Simulation summary

Within MACE-MPA-0 (machine-learned potential), Ag7CuNi4Sn4 (Pm) (under biaxial strain of +2% in the (010) plane, other dimensions fixed) is found to have a strain energy of 6.379 meV per atom and a mean in-plane normal stress in the tension-positive convention of 2.841 GPa.

TaSiC2 (P3m1) was studied in r²SCAN, where its electronic DOS in a window of about ±0.4 eV centered on the Fermi energy equals 0.274 states/eV per atom.

Pb2ZnSSe2 (Cm) was studied in LDA, where its cell volume per atom equals 24.9 Å³/atom.

Ni3Ga (Fm-3m) was studied in LDA, where its cell volume per atom equals 10.7 Å³/atom.

Within PBE, GaInAsSb (C2/m) is found to have a calculated energy gap of 0.00 eV.

HfMn6Sn6 (P6/mmm) was studied in PBE, where its electronic DOS in a window of about ±0.4 eV centered on the Fermi energy equals 0.550 states/eV per atom, its DOS spin polarization near E_F equals -4.64 % and its largest on-site spin moment equals 2.352 μB. As measured, HfMn6Sn6 (P6/mmm) has an ordered moment of 2.18 μB (powder, for Mn, 2 K, neutron diffraction).

Within MACE-MPA-0 (machine-learned potential), Au2ZnSnTe4 (I-42m) is found to have a formation energy from the elements of -0.20 eV per atom.

AgCuAs2S2 (Pmn2_1) (uniaxial strain ∥ [100]: -1%) was studied in PBEsol, where its cell volume per atom equals 20.7 Å³/atom.

Within PBEsol, TaNbN2 (P-6m2) is found to have an electronic DOS in a window of about ±0.2 eV centered on the Fermi energy of 0.196 states/eV per atom and a mean Fermi velocity ⟨v_F⟩ of 4.352 10⁵ m/s.

VW (Pm-3m) was studied in PBE, where its electronic DOS in a window of about ±0.2 eV centered on the Fermi energy equals 0.798 states/eV per atom, its mean Fermi velocity ⟨v_F⟩ equals 5.748 10⁵ m/s and its ΔE relative to Cmmm equals -13.02 meV per atom.

Within rVV10, HfPtSe4 (P2/m) (under biaxial strain of +1% in the (100) plane, other dimensions fixed) is found to have a strain energy of 1.932 meV per atom and a mean in-plane normal stress in the tension-positive convention of 1.261 GPa.

wurtzite aluminum phosphide (uniaxial strain ∥ [1-100]: +3%) was studied in PBE, where its strain averaged over the two transverse directions equals -0.716 %.